DFT results

With PBEsol, we obtain for ordered In₀.₅Al₀.₅Sb (space group No. 115) (lattice parameters set to GaAlSb₂ values) a computed smallest direct gap of 0.867 eV.
Calculations on ordered WGe₀.₅Si₀.₅O₄ (space group No. 115) with PET-OMat-S (machine-learned potential) yield a volume of 26.5 Å³ per atom.
Calculations on BeLa3PS4 (space group P-43m) (-1% biaxial strain in the (001) plane) with PBEsol yield an energy relative to the unstrained cell of 1.538 meV/atom and a mean in-plane stress, positive in tension of -0.960 GPa.
Calculations on WNb₃S₈ (space group No. 187) ((0001) biaxial strain, ε = +2%) with GFN1-xTB (tight binding) yield a volume of 17.1 Å³ per atom.
Calculations on ordered CaTe₀.₅Se₀.₅ (space group No. 99) (P4mm-type order, 33% pairs of dissimilar atoms) with HSE06 (remark: doubtful: it includes the strain energy of another functional's geometry) yield an energy relative to the P4/nmm order of 5.169 meV/atom.
With SCAN, we obtain for PbSrHfSnO₆ (space group No. 47) (remark: doubtful) a mean electron mass of 0.53 electron masses.
With PBEsol, we obtain for Pd₂NiZn (space group No. 25) a net moment of 0.10 μB per atom.
With MACE-MPA-0+D3(BJ) (machine-learned potential), we obtain for Al₂NP (space group No. 160) (shear strain of +3.38% between the [0001] and [11̄00] directions) a lowest optical phonon at the zone centre (negative if imaginary) of 149.1 cm⁻¹.
Calculations on ordered Cd₀.₅Hg₀.₅S (space group No. 156) ((0001) biaxial strain, ε = +1.5%) with PBE yield a volume of 26.9 Å³ per atom.
With PBE, we obtain for CuCo₂Ni (space group No. 156) a density of states within about 0.2 eV of the Fermi level of 0.780 states/eV per atom, a mean Fermi velocity of 3.538 10⁵ m/s, a spin polarisation near the Fermi level of -57.33 % and a largest spin moment on one atom of 1.598 μB.
Calculations on Zn₃SSe₂ (space group No. 156) (+0.5% uniaxial deformation along [11̄00]) with PBEsol yield a mean electron mass of 0.12 electron masses.
With r2SCAN, we obtain for Ag₁₂Sn₃Sb (space group No. 25) a density of states within about 0.4 eV of the Fermi level of 0.238 states/eV per atom.
Calculations on calcium magnesium nitride (space group No. 164) with PBEsol yield a volume of 13.0 Å³ per atom.
Calculations on ordered LiTa₀.₅Nb₀.₅O₃ (space group No. 38) ((100) biaxial strain, ε = +1.5%) with PBEsol yield a volume of 14.2 Å³ per atom.
Calculations on ordered Sn₀.₁Si₀.₄Ge₀.₅ (space group No. 160) ((101̄0) biaxial strain, ε = -1.5%) with PBEsol yield a lattice constant c of 48.36 Å, a density of 4.463 g/cm³, a mean distance to the nearest neighbour of 2.392 Å, a shortest distance from Sn to its first shell of neighbours of 2.526 Å, a longest distance from Sn to its first shell of neighbours of 2.604 Å and a strain normal to the (10-10) plane of 0.967 %.
With PBE+U, we obtain for Li3Ni3TeO8 (space group R-3m) a lattice constant a of 6.007 Å and a lattice constant c of 14.75 Å.
Calculations on ordered Hg₀.₅Zn₀.₅Se (space group No. 156) (+2% uniaxial deformation along [0001]) with PBEsol yield a lattice constant a of 4.119 Å, a lattice constant c of 7.014 Å, a density of 6.831 g/cm³, a mean distance to the nearest neighbour of 2.514 Å, a shortest distance from Se to its first shell of neighbours of 2.458 Å and a longest distance from Se to its first shell of neighbours of 2.641 Å.
Calculations on TiSi₃O₈ (space group No. 166) (R3̄m-type order, 38% pairs of dissimilar atoms) with SevenNet-0+D3(BJ) (machine-learned potential) yield an energy relative to the R3m order with 50% unlike pairs of 3.601 meV/atom.
With PBEsol, we obtain for Au₂AgGe (space group No. 38) an energy of formation of 0.04 eV per atom.
With PBEsol, we obtain for SnSi₂Ge₃ (space group No. 119) ((001) biaxial strain, ε = -1.5%) (remark: without LO-TO splitting) a top optical phonon of 392 cm⁻¹.
Calculations on hcp Co (space group P63/mmc) with PBEsol yield a net moment of 1.57 μB per atom. As measured, it has a saturation moment per atom of 1.72 μB (bulk).
Calculations on B1 indium mononitride with PBE yield a volume of 13.0 Å³ per atom. When InN (P63mc) is measured, the volume is 15.39 Å³/atom (diffraction).
With PBE+D3(BJ), we obtain for TiReSe₄ (space group No. 187) (under an applied pressure of 1 GPa) (remark: doubtful) a largest spin moment on one atom of 0.018 μB.
With PBE0@PBE, we obtain for ZrO2 (space group P42/nmc) (+1% uniaxial strain along [110]) a computed smallest direct gap of 6.804 eV. Experimentally, ZrO2 (tetragonal, P42/nmc) has a smallest direct gap of 5.87 eV (film, nanostructure, 5 nm layers in Al2O3 nanolaminate, Al2O3 absorption subtracted, optical transmission and reflection).